{"compound": "Cd4 Hg1 S5 (11-20) surface", "space_group": "R3m, No. 160", "system": "6.3 Å thick", "method": "GGA-PBE", "calculated minimum direct band gap [eV]": 1.518}
{"compound": "rhombohedral bismuth iodide", "space_group": "R-3, No. 148", "system": "freestanding sheet, 3-layer stack", "experiment": "BiI3 (R-3): ionisation energy 6 eV (film, ultraviolet photoelectron spectroscopy)", "method": "PBE+D3(BJ)", "IP [eV]": 6.4}
{"compound": "YScN2", "space_group": "C2/m", "method": "PET-MAD-S 1.6 (machine-learned potential)", "lowest ω_opt(Γ) (< 0 if imaginary) [cm^-1]": 152.3}
{"compound": "Al3 Co1 Ni1 Pt1", "space_group": "C2/m, No. 12", "system": "iridium atom occupying a platinum lattice site, sublattice concentration 1/4", "method": "r2SCAN meta-GGA", "remark": "doubtful", "total magnetization of the cell [Bohr magnetons]": 6.066}
{"compound": "C2 N1 Nb3 Ta3", "space_group": "P3, No. 143", "method": "LAK", "remark": "doubtful: it includes the strain energy of another functional's geometry", "formation energy [eV/atom]": -0.8}
{"compound": "Pt3 S1 Se5", "space_group": "Cm, No. 8", "system": "antimony atom occupying a selenium lattice site (site 5 of 5), sublattice concentration 1/15", "method": "r²SCAN+D3(BJ)", "substitution energy [eV]": 0.0}
{"compound": "Ge1 Pd6 Si2", "space_group": "P-6, No. 174", "method": "GGA-PBEsol", "electronic DOS in a window of about ±0.4 eV centered on the Fermi energy [states/eV per atom]": 0.223, "mixing enthalpy with respect to P-62m Pd2Ge and P-62m Pd2Si [meV atom⁻¹]": -13.11}
{"compound": "Cd1 Mg1 O3 Zn1", "space_group": "Cm, No. 8", "system": "lithium atom occupying a zinc lattice site, sublattice concentration 1/6", "method": "GGA-PBEsol", "substitution energy [eV]": 1.0}
{"compound": "Hf1 O1 Si1 (100) surface", "space_group": "P4/nmm, No. 129", "system": "8.2 Å thick", "method": "rev-vdW-DF2", "remark": "doubtful", "electronic DOS in a window of about ±0.2 eV centered on the Fermi energy [states/eV per atom]": 0.352}
{"compound": "LiAlS2 (lithium aluminum disulfide)", "space_group": "R3m, No. 160", "method": "PET-OMAD-S (machine-learned potential)", "formation energy [eV/atom]": -1.1}
{"compound": "Cd1 Hg2 Te3", "space_group": "C2, No. 5", "system": "magnesium atom occupying a mercury lattice site, sublattice concentration 1/8", "method": "HSE06@PBE", "calculated largest gap near EF [eV]": 1.169, "calculated highest occupied to lowest unoccupied eigenvalue gap [eV]": 1.169}
{"compound": "Al3 Ga1 In2 N6", "space_group": "P3m1, No. 156", "system": "neutral gallium-on-indium antisite defect (site 1 of 2), 36-site supercell", "method": "GGA-PBE", "calculated largest gap near EF [eV]": 0.871, "calculated highest occupied to lowest unoccupied eigenvalue gap [eV]": 0.871}